DFT results

Crystal; Symmetry; System; measured; Functional; Remark; Result
monoclinic BaMg3Ga2Ge2O10Cl2; No. 11; -; -; HSE06 hybrid DFT; -; minimum vertical separation between the two lowest conduction bands near the CBM (HSE06, up to 5 eV) 0.29 eV
tetragonal Ta2WAu; No. 129; (110) slab; -; r2SCAN meta-GGA; on (110), next to Ta and W; energy of dissociatively adsorbed H2O with adjacent fragments, using the r²SCAN functional -2.82 eV
chalcopyrite CuBS2; -; -; -; r2SCAN meta-GGA; -; atomic volume 14.1 Å3/atom
rhombohedral Al3RuO6; No. 155; (10-14) slab; -; r2SCAN meta-GGA; -; γ_surf 1.81 J/m²
ThRh2As; P21/c; (10-1) surface; -; r2SCAN meta-GGA; on (10−1), next to Rh; "dissociative adsorption barrier of gas-phase CH4 (r2SCAN) 0.56 eV; activation barrier Ea for CH4(ads) dissociation calculated with the r2SCAN functional 0.80 eV; r2SCAN TS energy for CH4 dissociation relative to the gas-phase molecule and clean surface 0.56 eV"
orthorhombic Ga2S3; No. 36; -; Ga2S3 (Cc): volume = 21.34 Å³/atom (294 K, diffraction); HSEsol; -; atomic volume 21.5 Å3/atom
hexagonal Re4TcC3; No. 194; -; -; r2SCAN meta-GGA; -; atomic volume 11.1 Å3/atom
orthorhombic MnB13C; No. 46; -; -; r2SCAN meta-GGA; -; "max. atomic moment 3.82 μB; μ0M 0.00 T; lowest energy among non-FM spin configurations, referenced to FM -52 meV per magnetic atom"
orthorhombic NiP; No. 36; (100) slab, no spin; -; r2SCAN meta-GGA; -; E_vac − EF 5.12 eV
orthorhombic BaZnS2; No. 62; -; -; r2SCAN+rVV10; -; "ρ 4.53 g/cc; atomisation energy per atom 4.22 eV atom⁻¹"
tetragonal Rb2Sr2GeNb2O10; No. 107; -; -; r2SCAN meta-GGA; -; calculated electronic band gap 0.87 eV
Sn4TeS3; Pm; -; -; HSE06 hybrid DFT; -; "calculated minimum direct band gap 1.11 eV; calculated band gap in the presence of spin-orbit coupling 0.70 eV"
monoclinic Sr3GaN3; No. 14; -; -; r2SCAN+rVV10; -; formation energy -0.83 eV atom⁻¹
La2AlRhO6; R-3; -; -; r2SCAN meta-GGA; -; modulus of rigidity 77 GPa
orthorhombic HoErReB6; No. 55; -; -; r2SCAN+rVV10; -; "ρ 10.19 g/cc; E_hull (compound itself excluded from the hull) -7 meV per atom; DOS at the Fermi level 0.19 per eV per atom"
rhombohedral Ta6In3C4; No. 160; -; -; r2SCAN meta-GGA; -; "ρ 12.70 g/cc; E_hull (compound itself excluded from the hull) 21 meV per atom; atomisation energy per atom 7.09 eV atom⁻¹; DOS at the Fermi level 0.32 per eV per atom"